Computed values

CsCu2TcI8 [C2/m]
functional: r²SCAN+U+rVV10
I 5p PDOS per atom integrated over occupied states: 5.3
barycentre of the filled part of the I 5p band referenced to the valence band edge E$_v$: -2.42 eV

Al$_6$ZnCa$_2$ [C2/m, no. 12]
functional: DFT (r2SCAN)
mean Bader effective charge Q$_B$ of Ca: 1.29 e
mean Bader effective charge Q$_B$ of Zn: -1.12 e
mean Bader effective charge Q$_B$ of Al: -0.24 e

LuCsGeSe$_3$ [P2$_1$/m, no. 11]
functional: r²SCAN+rVV10
calculated E$_g$: 1.20 eV

Ag$_7$Cu$_2$Pd$_2$ [C2/m, no. 12]
functional: DFT (r2SCAN)
unscreened Drude ħω_p: 6.30 eV
unscreened plasma energy (minimum over polarisation directions): 5.96 eV
Q$_{LSP}$ (−ε′/ε″) at 633 nm: 0.74
fraction of incident sunlight absorbed by an opaque specimen: 29 %
T$_{vis}$ of a 10 nm film: 36 %
hyperbolic window width: 0.00 eV

FeSr$_2$O$_3$Cl [P4/nmm, no. 129]
functional: DFT (r2SCAN)
antiferromagnetic-to-paramagnetic transition temperature: 349 K
T$_{ord}$ (mean field): 781 K
Curie–Weiss temperature: -731 K
energy span of the magnon dispersion: 87 meV
maximum spin-wave velocity: 37 km s⁻¹
measured: Néel temperature 311 K (roughly, by Mössbauer spectroscopy, on a powder)

PuNa2CsF6 [R3]
functional: DFT (r2SCAN)
ΔE$_f$: -3.38 eV per atom

AlZn$_4$Ni$_{15}$ [P4/mmm, no. 123]
functional: DFT (r2SCAN)
mean atomic volume: 11.0 Å³/atom

Nb2RhCu [P4/mmm]
functional: DFT (r2SCAN)
interband part of Im ε(ω) at a photon energy of 3 eV: 17
interband part of Im ε(ω) at a photon energy of 5 eV: 12